Computed values

Task: estimate the r2SCAN result for Pt₂CuAl₃ (Cmmm).
Answer: formation energy from the elements -0.8 eV/atom

Q: What does SOGGA give for BaCuSb (P63/mmc)?
A: The formation energy from the elements is -0.7 eV/atom.

Q: What does SCAN+rVV10 give for SiGeS₂Se₂ (C2/m) (1:1 superlattice) (remark: doubtful: it includes the strain energy of another functional's geometry)?
A: The formation energy from the elements is -0.5 eV/atom.

Task: estimate the HSE06 result for TiMoS2TeSe (P3m1) (2 + 2 superlattice) (remark: doubtful: it includes the strain energy of another functional's geometry).
Answer: formation energy from the elements -0.9 eV/atom

Q: What does LDA give for YLuTa₂S₈ (P2/m) (2:2 superlattice) (remark: doubtful: it includes the strain energy of another functional's geometry)?
A: The formation energy from the elements is -1.4 eV/atom.

Task: estimate the MS-B86bl result for HfBi2 (P4/nmm).
Answer: formation energy from the elements -0.1 eV/atom

Task: estimate the PET-MAD-S 1.6 (machine-learned potential) result for VPdPt (Pmmn) (2 + 2 superlattice).
Answer: formation energy from the elements -0.4 eV/atom

Task: estimate the PBEsol result for NbRuCoAl (F4̄3m).
Answer: formation energy from the elements -0.5 eV/atom

Q: What does PET-OMat-S (machine-learned potential) give for LiSmTeSe (R3m) (1 + 1 superlattice)?
A: The formation energy from the elements is -1.5 eV/atom.

Task: estimate the LDA result for Zr₂C (P3̄m1) (remark: doubtful: it includes the strain energy of another functional's geometry).
Answer: formation energy from the elements -0.7 eV/atom

Task: estimate the PBEsol result for AuSn2 (Fm-3m).
Answer: formation energy from the elements -0.1 eV/atom
In experiments on AuSn2 (Pbca), the formation enthalpy is -42.5 kJ/mol (by solution calorimetry).

Task: estimate the HSE06 result for AgGaSeS (Pmm2) (3:3 superlattice).
Answer: formation energy from the elements -0.6 eV/atom